Simulation summary

TiNb10Cu (P3m1) by r²SCAN -> formation energy 0.04 eV/atom
ScHO (P21/c) by r2SCAN+D4 -> formation energy -2.41 eV/atom
ScIn2Se2 (R-3m) by r2SCAN+rVV10 -> formation energy -1.01 eV/atom
AuAlSe2 (Ibam) by r2SCAN+D4 -> formation energy -0.66 eV/atom
NaNbMoO6 (P21) by r²SCAN -> formation energy -2.43 eV/atom
hexagonal YSi2 by r²SCAN -> formation energy -0.55 eV/atom
Sr2Mg7P (P-3) by r²SCAN -> formation energy -0.29 eV/atom
CuZn2AlS4 (I-42m) by HSE -> formation energy -0.98 eV/atom
MnP-type VAs, spin polarisation off by r²SCAN -> formation energy -0.57 eV/atom
RbH (Pm-3m) by r2SCAN+rVV10 -> formation energy -0.26 eV/atom [measured: RbH (Fm-3m): formation enthalpy -52.3 kJ/mol (powder, tabulated standard enthalpy of formation)]
AgInSiTe4 (Cmcm) by r2SCAN+rVV10 -> formation energy -0.09 eV/atom
Zr2InC MAX phase (P63/mmc) by GGA-PBE -> formation energy -0.73 eV/atom
CsCo2TaSe6 (Cm), spin polarisation off by r²SCAN -> formation energy -0.73 eV/atom
Ba2Pt2S (R-3m) by HSE -> formation energy -1.38 eV/atom
LaGeSb (Cmcm) by r2SCAN+rVV10 -> formation energy -0.95 eV/atom
ZrTeI (P3m1) by vdW-DF3-opt2 -> formation energy -0.87 eV/atom